Calculated properties

Formula & Symmetry & Case & Method & Calculated energy gap [eV] & observed \\
\hline
GeSnO3 & Pm-3m & - & DFT (r2SCAN) & 2.08 & - \\
GeTiO$_{3}$ & #99 & - & GW (G₀W₀@LDA) & 3.29 & - \\
SrFe$_{2}$PbO$_{6}$ & #123 & at p = 4 GPa & DFT (LDA) & 0.00 & - \\
LaLuO$_{3}$ & #156 & - & WC & 3.99 & LaLuO3 (Pnma): optical gap = 5.6 eV (at an unstated temperature, on a single crystal) \\
WSeTe & - & sheet & optB88-vdW & 1.27 & - \\
Al2SeS & P-6m2 & +1.6% biaxial strain in the (0001) plane & HSE06@PBE & 1.84 & - \\
Sc$_{5}$RuN$_{6}$ & #164 & - & AM05 & 0.00 & - \\
Al2S3 & R-3c & -3% biaxial strain in the (0001) plane & HSE06@PBE & 3.14 & unstrained Al2S3 (wurtzite): band gap = 4.1 eV (298 K) \\
Sn$_{2}$CGe & #186 & - & DFT (PBE) & 0.00 & - \\
Ga2AlPAs2 & P3m1 & +1.2% uniaxial strain along [0001] & PBE0@PBE & 2.17 & - \\
ordered Mg$_{0.5}$Zn$_{0.5}$GeO$_{3}$ & #26 & - & DFT (r2SCAN) & 2.80 & - \\
ordered In$_{0.75}$Ga$_{0.25}$Te$_{0.375}$Se$_{0.625}$ & #6 & +2% biaxial strain in (001), no Poisson relaxation & HSE06@PBE & 0.21 & - \\
Ba$_{2}$HfO$_{4}$ & #139 & -3% uniaxial deformation along [001] & HSE06@PBE & 5.03 & - \\
ordered InGa$_{0.5}$Al$_{0.5}$O$_{3}$ & #187 & (0001) in-plane biaxial strain of -0.5% & PBE0@PBE & 3.92 & - \\
TiPtSn & #216 & lattice fixed to that of TiPtGe & DFT (PBEsol) & 0.92 & - \\
ordered Ba$_{0.5}$Sr$_{0.5}$TiO$_{3}$ & #123 & - & DFT (PBEsol) & 1.81 & Ba0.5Sr0.5TiO3 (alloy, Pm-3m): optical gap = 3.2 eV (film, spin-coated at 8000 rpm on Si(100), annealed 850 C, reflectance Tauc plot) \\
Li$_{2}$Cu$_{2}$WS$_{4}$ & #121 & - & DFT (PBE) & 0.00 & - \\
ordered Cd$_{0.5}$Zn$_{0.5}$Se & #115 & - & HSE06@PBE & 1.54 & Cd0.5Zn0.5Se (alloy, F-43m): band gap = 2.1 eV (experimental value quoted from Adachi's 2009 compilation) \\
rock-salt InN & Fm-3m & - & SCAN & 0.39 & InN (phase not stated): band gap = 0.7 eV (typical value) \\
beta-InGaO$_{3}$ & - & under uniaxial strain of -1.5% in the [010] direction, other dimensions fixed & revPBE+D3(BJ) & 1.92 & unstrained InGaO3 (β-Ga2O3 type, C2/m): band gap = 3.3 eV (approximate) \\
InAlO$_{3}$ & #194 & (0001) in-plane biaxial strain of +0.75% & HSE06@PBE & 3.92 & - \\
BiPb$_{2}$TaO$_{6}$ & #225 & - & DFT (PBE) & 0.66 & - \\
SiO2 & I41/amd & -1.6% uniaxial strain along [100] & DFT (r2SCAN) & 6.78 & unstrained SiO2 (hexagonal, P3121): band gap = 8.9 eV (direct) \\
NiAs-type TiTe & P63/mmc & - & DFT (LDA) & 0.00 & - \\